DFT results

zinc indium aluminum selenide ZnInAlSe₄ (space group I-4) by r2SCAN+rVV10 -> volume 25.2 Å³/atom
C₈H₁₆Cl₃N₄S₂Sb (space group P-1) by r2SCAN+rVV10 -> volume 12.1 Å³/atom
barium uranium neptunium sulfide BaUNpS₆ (space group P-31c) by r2SCAN+rVV10 -> volume 29.4 Å³/atom
Sr2MnTiO6 (space group P4/mmm) by r2SCAN+U -> volume 11.4 Å³/atom
silver zirconium selenide AgZr₂Se₄ (space group Fd-3m) by r2SCAN+rVV10 -> volume 24.8 Å³/atom
NaSr4Sb3O12 (space group P21/c) by r2SCAN meta-GGA -> volume 13.4 Å³/atom
ruthenium aluminum phosphide Ru₆Al₅P (space group Immm) by r2SCAN meta-GGA -> volume 13.0 Å³/atom
Tl3Mn2VF9 (space group P-3m1) by r2SCAN+U -> volume 15.1 Å³/atom
Ta-Ru compound Ta₅Ru₃ (space group Cmmm) by r2SCAN meta-GGA -> volume 16.1 Å³/atom
Hf-Cu compound Hf₃Cu (space group P4/mmm) by r2SCAN meta-GGA -> volume 19.4 Å³/atom
palladium indium telluride Pd₆In₂Te (space group P-62m) by r2SCAN meta-GGA -> volume 17.3 Å³/atom
cesium cerium terbium selenide Cs₂CeTb₂Se₆ (space group C2/m) by r2SCAN+rVV10 -> volume 34.8 Å³/atom
KAg(NO₃)₂ (space group P2₁/c) by r2SCAN meta-GGA -> volume 13.7 Å³/atom; vs experimental value: volume 14.08 Å³/atom (diffraction)
zinc scandium indium selenide ZnScInSe₃ (space group P2₁/m) by r2SCAN+rVV10 -> volume 25.1 Å³/atom
Sr-Ir-In compound SrIrIn₃ (space group P2₁/m) by r2SCAN meta-GGA -> volume 24.9 Å³/atom
La-Ir-Pd compound La₇Ir₄Pd (space group Cm) by r2SCAN meta-GGA -> volume 28.3 Å³/atom
GdFe3(BO3)4 (space group P3121) by r2SCAN+U -> volume 10.0 Å³/atom; vs experimental value: volume 9.90 Å³/atom (90 K, diffraction)
lanthanum palladium silicide La₃Pd₃Si (space group C2/m) by r2SCAN meta-GGA -> volume 24.1 Å³/atom
LaY2Cu4Ga2 (space group C2/m) by r2SCAN meta-GGA -> volume 19.5 Å³/atom
La-Ni-Ag compound La₃Ni₈Ag (space group R3m) by r2SCAN meta-GGA -> volume 15.4 Å³/atom
Lu-Sc-Ni compound LuScNi₄ (space group F-43m) by r2SCAN meta-GGA -> volume 13.8 Å³/atom
calcium iron nitride Ca₂Fe₂N₃ (space group C2/m) by r2SCAN meta-GGA -> volume 13.2 Å³/atom
calcium manganese palladium antimonide Ca₂MnPd₃Sb₄ (space group P-4m2) by r2SCAN meta-GGA -> volume 22.8 Å³/atom
Cs₆Au₃ICl₂ (space group C2/m) by r2SCAN+rVV10 -> volume 46.0 Å³/atom